First-principles data

C24H22N2O4 (P-1, #2) by HSE06+D3(BJ) → volume 9.2 Å³/atom [experimental value: volume = 9.49 Å³/atom (293 K, diffraction)]
La2Pd3Au4 (Fmmm, #69), -2% isotropic strain within the (100) plane by PET-OMat-S (machine-learned potential) → volume 19.9 Å³/atom
C10H14MgN4O8 (P-1, #2), at a pressure of 1 GPa by rVV10 → volume 8.8 Å³/atom [experimental value: C10H14MgN4O8 (P-1) at ambient pressure: volume = 9.69 Å³/atom (293 K, diffraction)]
ErAgPb (P-62m, #189) by DFT (PBEsol) → volume 24.1 Å³/atom
Co4Fe5Ni (P2/m) by PET-OMat-S (machine-learned potential) → volume 11.4 Å³/atom
ordered HgS0.25Te0.75 (P3m1, #156) by GAM → volume 36.7 Å³/atom
Pb4GaTaO8 (Cmmm, #65), at a pressure of 6 GPa by r2SCAN meta-GGA → volume 13.8 Å³/atom
ordered Mo1.5W1.5Si (R32, #155) by r2SCAN meta-GGA → volume 14.7 Å³/atom